Computed values

GaN6Sc2Y3 (space group P3m1, trigonal) | DFT-LDA (remark: doubtful: it includes the strain energy of another functional's geometry) | formation enthalpy: -1.86 eV atom⁻¹
Pb3SeSnTe3 (space group R3m, rhombohedral) | AM05 (remark: doubtful: it includes the strain energy of another functional's geometry) | formation enthalpy: -0.39 eV atom⁻¹
CuZn2 (space group P4/nmm, tetragonal) | DFT (PBEsol) | cell volume per atom: 12.9 A^3/atom
HgGaBr (space group P3m1), on the lattice of HgGaCl | LDA (VWN) | average DOS within approximately ±0.2 eV of the Fermi level: 0.035 states/eV per atom
NiAgCu3 (space group Imm2), -1.5% biaxial strain in the (001) plane | AM05 | average DOS within approximately ±0.2 eV of the Fermi level: 0.457 states/eV per atom
Mg2O3Sr (space group Immm, orthorhombic) | DSH | calculated electronic band gap: 6.49 eV
rhombohedral AlBiO3, +4.5% shear strain between [1-100] and [11-20] | DFT (PBEsol) | calculated lowest direct bandgap: 2.696 eV
CaOSZn (space group P63mc, hexagonal) | DFT (PBEsol) | formation enthalpy: -1.92 eV atom⁻¹
Cl2HK (space group I4/mcm, tetragonal) | PET-MAD-S 1.6 (machine-learned potential) | C44: 7.37 GPa | VRH Poisson's ratio: 0.264 | polycrystalline longitudinal sound velocity: 3.944 km/s | speed of sound (shear waves, polycrystal): 2.233 km/s | Debye temperature ΘD from the average sound velocity: 258.3 K
AsGaInP (space group R3m, rhombohedral), -1.5% biaxial strain in the (0001) plane | HSE06 hybrid DFT | out-of-plane strain normal to (0001): 0.762 %
CoGa2LaZn (space group I-4m2, tetragonal) | r2SCAN meta-GGA | calculated density: 7.086 g/cm^3 | mean NN distance: 2.655 angstrom | a-axis lattice constant: 4.281 angstrom | lattice parameter c: 10.30 angstrom | avg. NN distance at the Co site (4 neighbors): 2.497 angstrom
KLaO6Zr2 (space group P4/mmm, tetragonal) | DFT (PBEsol) | G_Hill: 86.50 GPa | VRH-averaged elastic modulus E: 221.3 GPa | C11: 310.9 GPa | C12: 69.66 GPa | C13: 100.9 GPa
AlGa5N6 (space group Cmmm, orthorhombic), -2% biaxial strain in the (001) plane | GFN1-xTB (tight binding) | cell volume per atom: 10.6 A^3/atom
Fe2Mn (space group Cmcm, orthorhombic), +2.4% biaxial strain in the (100) plane | WC | average DOS within approximately ±0.2 eV of the Fermi level: 1.260 states/eV per atom
Ge4C (space group R3m), +1% biaxial strain in the (0001) plane | r2SCAN meta-GGA | cell volume per atom: 18.7 A^3/atom
AlN (space group F-43m, cubic) | r2SCAN meta-GGA | direction-averaged lattice contribution to the thermal conductivity at 300 K: 308.4 W/mK | isotopically pure lattice thermal conductivity κ_pure at 300 K, averaged over x, y and z: 308.9 W/mK [lab value: AlN (wurtzite, P63mc): thermal conductivity = 2.5 W/(cm K), or 250 W/(m K) (single crystal, 300 K)]
AgAl3CuIr (space group P2/m, monoclinic) | r2SCAN meta-GGA | cell volume per atom: 17.0 A^3/atom
MoPt3 (space group I4/mmm, tetragonal) | PBEsol+DMFT | largest paramagnetic-state d-shell local moment at long times: 0.278 μ_B | largest instantaneous d-shell magnetic moment: 1.822 μ_B | effective mass enhancement: 1.146
ZrIr2SSe5 (space group Cm), at 4.5 GPa | rVV10 (remark: without LO-TO splitting) | ω_max(Γ): 322 cm-1
Se2Ti (space group P63mc, hexagonal), +0.8% biaxial strain in the (0001) plane | r2SCAN+D3(BJ) | average DOS within approximately ±0.2 eV of the Fermi level: 0.260 states/eV per atom | elastic strain energy: 1.323 meV per atom | mean in-plane stress (negative in compression): 1.133 GPa
CuRu4Ta3 (space group Pmmm, orthorhombic), +3% uniaxial strain along [001] | DFT (PBEsol) (remark: without LO-TO splitting) | ω_max(Γ): 232 cm-1
O6RuSrTe (space group P312, trigonal) | vdW-DF2 (remark: without LO-TO splitting) | ω_max(Γ): 614 cm-1
Ba5Ta4O15 (space group P-3m1), +1% biaxial strain in the (0001) plane | DFT (PBEsol) | cell volume per atom: 14.3 A^3/atom [lab value: unstrained Ba5Ta4O15 (P-3m1): volume = 14.23 Å³/atom (diffraction)]
LiCuGa2Se4 (space group I-4) | PET-MAD-S 1.6 (machine-learned potential) | cell volume per atom: 22.5 A^3/atom